Calculations on Sr3V2O8 (space group Cmce, no. 64) with HSE yield a formation energy from the elements of -2.84 eV per atom.
With r²SCAN, we obtain for CrPt6Al (space group P4/mmm) a calculated VBM–CBM gap of 0.00 eV.
Calculations on CaMgZnAs2 (space group P3m1, no. 156) (temperature: 900, bands: hse06, doping: 20) with r²SCAN's bands fitted to HSE06's (with spin-orbit coupling) yield a bandgap of the input band structure (HSE06 with spin-orbit coupling, negative if the bands overlap) of 1.50 eV.
With r²SCAN, we obtain for Mn3Co4Ga (space group P4/mmm, no. 123) a volume of 11.4 Å^3/atom.
With r²SCAN+rVV10, we obtain for AgGe2Te3 (space group P-1, no. 2) a bulk elastic modulus of 28 GPa.
With r²SCAN, we obtain for Fe2MnSi (space group F-43m, no. 216) a maximum magnetic moment on an individual atom of 3.12 μB, a μ0M of 1.97 T, an abs((N_↑ − N_↓)/(N_↑ + N_↓)) at EF of 41 % and an energy change from FM to the most stable non-FM ordering of 14 meV per magnetic atom. As measured, Fe2MnSi (Fm-3m) has a saturation moment per atom of 0.575 μB (saturation magnetization).
Calculations on TlBr2 (space group Pnna, no. 52) with optB86b-vdW yield a volumetric mass density of 5.66 g/cm³ and an energy above the lowest-energy combination of other phases of -7 meV atom⁻¹.
With Boltzmann equation in the hybrid HSE06, we obtain for Ca6SnO8 (space group Fm-3m, no. 225) a κC/(κP + κC) at 300 K (phonon BTE, HSE06) of 4.96 %, a highest-to-lowest directional ratio of lattice thermal conductivity κl at 300 K obtained by solving the BTE with HSE06 of 1.00, a phonon thermal conductivity κph in the direction where it is lowest, from the Boltzmann equation with HSE06 at 300 K of 8.09 W/(m K), a phonon ⟨Γ/ω⟩ at 300 K (HSE06, BTE) of 1.74 %, an average lattice thermal conductivity at 300 K from the Boltzmann transport equation (HSE06) of 8.09 W/(m K) and a κl,avg (HSE06, T = 300 K, grain size 20 nm) of 3.14 W/(m K).
Calculations on ordered Ta0.5Nb0.5ON (space group C2/m, no. 12) with r²SCAN yield a rigidity modulus of 76 GPa and a Young's modulus E of 204 GPa.
With Boltzmann equation in the hybrid HSE06, we obtain for wurtzite-derived ZnTiN2 a κC/(κP + κC) at 300 K (phonon BTE, HSE06) of 0.92 %, a highest-to-lowest directional ratio of lattice thermal conductivity κl at 300 K obtained by solving the BTE with HSE06 of 1.03, a phonon thermal conductivity κph in the direction where it is lowest, from the Boltzmann equation with HSE06 at 300 K of 24.58 W/(m K), a phonon ⟨Γ/ω⟩ at 300 K (HSE06, BTE) of 1.21 % and a Tr(κph)/3 at 300 K at the HSE06 level of 24.9 W/(m K).
With r²SCAN+rVV10, we obtain for rock salt CaTe (space group Fm-3m, no. 225) a net magnetic moment μ of 0.00 μB/atom.
Calculations on Sr3Pd4As4 (space group Immm) with r²SCAN yield a net magnetic moment μ of 0.00 μB/atom.
With r²SCAN with independent particles and HSE06's gap, we obtain for Cu2MgGeTe4 (space group I-42m, no. 121) a difference in optical absorption threshold between polarizations of 0.02 eV, an IPA optical dielectric constant of 10.72, a photovoltaic efficiency limit for an absorber thickness of 500 nm of 26.5 % and an α(589 nm) of 28.99 per μm.
With r²SCAN, we obtain for Ti4AgC3 (space group P63/mmc) a volumetric mass density of 5.71 g/cm³, an energy above the lowest-energy combination of other phases of 47 meV atom⁻¹, a crystal binding energy relative to isolated atoms of 6.33 eV per atom and an electronic density of states at the Fermi level N(EF) of 0.44 per eV per atom.
With r²SCAN, we obtain for layered perovskite Sr2RuO4 (space group I4/mmm) a bulk elastic modulus of 147 GPa.
Calculations on Zr2Zn (space group I4/mmm, no. 139) with r²SCAN yield a principal plasma energy ratio ħω_p,mid/ħω_p,max of 1, a solar absorptance αs (flat surface) of 43 %, a visible light transmittance of a film 10 nm thick of 20 %, a localized surface plasmon resonance quality factor −ε1/ε2 at 633 nm of 0.00, a R at 633 nm of 56 % and a ΔR between polarizations at 633 nm of 3 points.